Simulation summary

HSE06@PBE run on M'-YTaO₄, N on the O site (NO) (3-fold site), 6.25% N-doped finished: computed largest energy gap near the Fermi level = 2.776 eV, computed HOMO-LUMO gap = 2.095 eV, total magnetic moment per cell = 1 μB, largest single-site spin moment (m_max) = 0.258 μB; vs observed: undoped YTaO4 (P2/c): band gap 5.1 eV (powder, absorption edge and luminescence excitation)
DFT-HSE06 run on SrSn₂Te₃ (P-3m1), neutral vacancy on the Sn sublattice (VSn), 24 atoms per supercell finished: computed largest energy gap near the Fermi level = 1.228 eV, computed HOMO-LUMO gap = 0.176 eV
DD-RSH-CAM run on SrHfO3 (Cmcm), Cd substituting for Sr (8-fold site), 1 in 8 finished: computed largest energy gap near the Fermi level = 6.363 eV, computed HOMO-LUMO gap = 6.363 eV; vs observed: undoped SrHfO3 (cubic perovskite, Pm-3m): band gap 6.1 eV
DFT-PBEsol run on Sr2PbO4-type Cd₂SnO₄, Pb on the Cd site (PbCd), substitution level 1/8 finished: computed largest energy gap near the Fermi level = 0.868 eV, computed HOMO-LUMO gap = 0.868 eV
DFT-r2SCAN run on Sn3Ge4Si3 (Imm2), Sb substituting for Sn (site 2 of 3), 1 in 9 finished: computed largest energy gap near the Fermi level = 0.343 eV, computed HOMO-LUMO gap = 0.000 eV
DFT-HSE06 run on In₃Al₃P₅As (P1), Cd on the In site (CdIn) (site 2 of 3), substitution level 1/6 finished: computed largest energy gap near the Fermi level = 1.912 eV, computed HOMO-LUMO gap = 0.000 eV
mTASK run on AgS₂ (P2/c) finished: computed largest energy gap near the Fermi level = 1.679 eV, computed HOMO-LUMO gap = 0.000 eV
HSE06+D3(BJ) run on BiIO₄ (Pca2₁), H on the O site (HO) (site 2 of 4), substitution level 1/16 finished: computed largest energy gap near the Fermi level = 0.942 eV, computed HOMO-LUMO gap = 0.000 eV; vs observed: undoped BiIO4 (orthorhombic, Pca21): optical gap 3.13 eV (powder, 298 K, indirect, UV-vis diffuse reflectance)
DD-RSH-CAM run on Ac₂MnNiO₆ (C2/m), Pb on the Mn site (PbMn), substitution level 1/4 finished: computed largest energy gap near the Fermi level = 2.473 eV, computed HOMO-LUMO gap = 2.473 eV, total magnetic moment per cell = 17 μB, largest single-site spin moment (m_max) = 3.137 μB
DD-RSH-CAM run on Ag2InBSe4 (I-4), Bi substituting for Se, 1 in 16 finished: computed largest energy gap near the Fermi level = 0.890 eV, computed HOMO-LUMO gap = 0.890 eV, total magnetic moment per cell = 1 μB
DFT-HSE06 run on Ga₅Al₂N₇ (R3m) finished: computed largest energy gap near the Fermi level = 3.502 eV, computed HOMO-LUMO gap = 3.502 eV
DFT-PBEsol run on Ba₂SrCaTe₄ (P2/m), As on the Te site (AsTe) (next to 3 Ba, 2 Ca and 1 Sr), 6.25% As-doped (remark: doubtful: the moment doesn't fit the electron count, so bands are partly filled on this k-mesh) finished: computed largest energy gap near the Fermi level = 1.170 eV, computed HOMO-LUMO gap = 0.000 eV